Calculated properties

We ran DFT (PBEsol) on BaRhIrSi2 [I-4m2] (remark: doubtful) and found that its Drude plasma energy (along c) is 4.249 eV and its resistivity times mean free path, ρλ (along c) is 19.68 10⁻¹⁶ Ω m².

When LaIn2Ge2 [P-3m1] is calculated with HSE06 hybrid DFT, the density of states within about 0.2 eV of the Fermi level is 0.314 states/eV per atom.

We ran DD-RSH-CAM on Hf2Lu2O7 pyrochlore and found that its calculated band gap is 5.55 eV.

When Au2CuSi [P4/mmm] is calculated with vdW-DF3-opt1, the density of states within about 0.2 eV of the Fermi level is 0.287 states/eV per atom and the mean Fermi velocity is 9.527 10⁵ m/s.

When Al3PtTa2 [P6_3/mmc] is calculated with r2SCAN meta-GGA, the volume is 15.4 Å³ per atom.

We ran r²SCAN+D3(BJ)-ATM on Rb2Li2ThO4 [C2/m] (+2.25% biaxial strain in the (010) plane) and found that its static permittivity is 13.3.

When wurtzite MnTe [P6_3mc] is calculated with r²SCAN+SOC (remark: not the ground state), the largest spin moment on one atom is 4.489 μB and the largest orbital moment on one atom, in size is 0.011 μB. In experiments on MnTe (NiAs type, P63/mmc), the ordered moment is 5 μB (for Mn).

We ran B3PW91 on BeO [F-43m] (at 2 GPa) and found that its calculated band gap is 9.02 eV. In experiments on BeO (wurtzite, P63mc) at ambient pressure, the band gap is 10.6 eV.

We ran DFT-LDA on Zn2Cd2SSe3 [P3m1] and found that its volume is 23.5 Å³ per atom.

When ZnAg2SiS2Se2 [Fmm2] is calculated with EV93, the mean electron mass is 0.20 electron masses.

When TeAsCl [P3m1] is calculated with HSE06+D3 (remark: without LO-TO splitting), the top optical phonon is 256 cm⁻¹.

We ran DFT (PBEsol) on Ga2LiRbS4 [I-4] (biaxial ε∥ = +2%, (100) plane) (remark: without LO-TO splitting) and found that its top optical phonon is 358 cm⁻¹.

When Ag2TeO4 [Fddd] is calculated with MACE-MPA-0 (machine-learned potential) (remark: doubtful: it relaxed to a cell whose proportions differ from the given one's by over 8%), the energy of formation is -0.66 eV per atom.

We ran DD-RSH-CAM on orthorhombic SiS2 (uniaxial [100] strain of +3%) and found that its calculated band gap is 5.20 eV.

When Zr3CuAu2Ga3Sn3 [P-1] is calculated with HISS, the calculated band gap is 0.00 eV.

We ran r²SCAN+D3(BJ) on Cu2BaO2 [I4_1/amd] and found that its static permittivity is 14.4.